First-principles data

Calculations on an isolated sheet of Bi2InSbTe6 with DFT (PBEsol) yield a calculated widest gap near the Fermi level of 0.330 eV and a calculated gap between filled and empty levels of 0.330 eV.
With HSE06@PBE, we obtain for ordered Mg0.2Zn0.8O (R3m) a calculated widest gap near the Fermi level of 2.753 eV and a calculated gap between filled and empty levels of 2.753 eV. Experimentally, Mg0.2Zn0.8O (alloy, wurtzite, P63mc) has an optical gap of 3.75 eV (film, 300 K, nominal composition, Mg fraction 0.1725 by EDX, Tauc plot of absorption).
Calculations on Cs substituting for K (4-fold site) in K3TaO8 (I-42m) (1 in 6) with HSE03 yield a calculated widest gap near the Fermi level of 5.120 eV and a calculated gap between filled and empty levels of 5.120 eV.
Calculations on SnSi4C5 (P3m1) with PBE+D3 yield a calculated widest gap near the Fermi level of 0.572 eV and a calculated gap between filled and empty levels of 0.572 eV.
With PBE0, we obtain for 3C-SiC (F-43m) a calculated widest gap near the Fermi level of 3.004 eV and a calculated gap between filled and empty levels of 3.004 eV. In experiments on SiC (F-43m), the band gap is 2.39 eV (3C).
With DFT (PBEsol), we obtain for Al2GaP3 (C222) a calculated widest gap near the Fermi level of 1.467 eV and a calculated gap between filled and empty levels of 1.467 eV.
With DFT (PBE), we obtain for Mo_{W} in Li2O6TiW (R3) (1/4 substitution) a calculated widest gap near the Fermi level of 2.744 eV and a calculated gap between filled and empty levels of 2.744 eV.
Calculations on a neutral N vacancy in Si2N2O (Cmc21) (30-atom cell) with DFT (PBE) yield a calculated widest gap near the Fermi level of 1.659 eV and a calculated gap between filled and empty levels of 0.766 eV.
With HSE06@PBE, we obtain for ordered Ge0.5Si0.5O2 (Cmmm) a calculated widest gap near the Fermi level of 5.186 eV and a calculated gap between filled and empty levels of 5.186 eV.
Calculations on ordered GaP0.2As0.8 (Cm) with WC yield a calculated widest gap near the Fermi level of 0.516 eV and a calculated gap between filled and empty levels of 0.516 eV. As measured, GaP0.2As0.8 (alloy, F-43m) has a band gap of 1.62 eV (300 K).
Calculations on SnGe3Si2N8 (Pm) with HSE06@PBE yield a calculated widest gap near the Fermi level of 3.345 eV and a calculated gap between filled and empty levels of 3.345 eV.
Calculations on neutral Li_{i} in AlGa2O6Sc (Cm) (30 atoms per supercell) with DFT (r2SCAN) yield a calculated widest gap near the Fermi level of 4.061 eV and a calculated gap between filled and empty levels of 0.000 eV.